Simulation summary

* vacancy-ordered double perovskite rubidium hexachlorostannate: r²SCAN formation energy per atom -1.76 eV atom⁻¹; vs lab value: formation enthalpy -1529 kJ/mol (powder, 298 K, solution calorimetry)
* half-Heusler HfPdSn (space group F-43m): perturbation theory (r²SCAN) ε<sub>∞</sub> (AMSET input) 17.3
* kotulskite (palladium monotelluride) (space group P6<sub>3</sub>/mmc), wavelength: 633, thickness: 10: GGA-PBEsol CIELAB b* 14, chroma 15, fraction of incident solar radiation absorbed by a flat surface 26 %, light transmittance τ<sub>v</sub> of a layer of thickness 10 nm under daylight illumination 35 %, width of the hyperbolic energy window 0.00 eV, reflectance difference between polarizations at 633 nm 10 points
* monoclinic double perovskite Sr<sub>2</sub>CaMoO<sub>6</sub>: HSE calculated direct band gap 3.83 eV, calculated E<sub>g</sub> (with SOC) 3.78 eV; vs lab value: band gap 2.7 eV (powder, diffuse reflectance), optical gap 2.7 eV (at room temperature, from the onset of optical absorption)
* Mg2MnWO6 (space group R3, rhombohedral), start: HSE06: spin-polarised G0W0@HSE06 onset of empty d states above E<sub>C</sub> in HSE06-based G0W0 0.00 eV
* niobium gallium carbide MAX phase, (10-10) slab: r²SCAN work function Φ 4.07 eV
* ZrFeCo (space group Imma): r²SCAN formation energy per atom -0.21 eV atom⁻¹
* monoclinic titanium carbide (Ti<sub>4</sub>C<sub>3</sub>) (space group C2/m): r²SCAN, from the Fermi surface mean plasma frequency 3.18 eV
* hexagonal lanthanum zinc chromium sulfide (La<sub>3</sub>ZnCrS<sub>7</sub>) (space group P6<sub>3</sub>), (0001) slab: r²SCAN surface energy per unit area 0.70 J m-2
* cubic lutetium stannate (Lu<sub>2</sub>Sn<sub>2</sub>O<sub>7</sub>) (space group Fd-3m), temperature: 300: HSE lattice thermal conductivity along the c axis at room temperature (BTE, HSE06) 2.34 W/m-K
* orthorhombic ScNiCu intermetallic (space group Cmcm): r²SCAN spin polarization of the current (negative for minority spin) 0.00 %, lowest Drude plasma frequency in any crystal direction 3.71 eV, highest Drude plasma frequency along any direction 4.45 eV, ρ<sub>0λ</sub> 11.4 10⁻¹⁶ Ω m², resistivity–mean free path product along the most favorable axis 9.6 10⁻¹⁶ Ω m², ρλ along the worst axis 15.2 10⁻¹⁶ Ω m²
* trigonal LaMg<sub>2</sub>Bi<sub>2</sub> intermetallic (space group P-3m1): r²SCAN G 21 GPa, modulus of elasticity in tension 54 GPa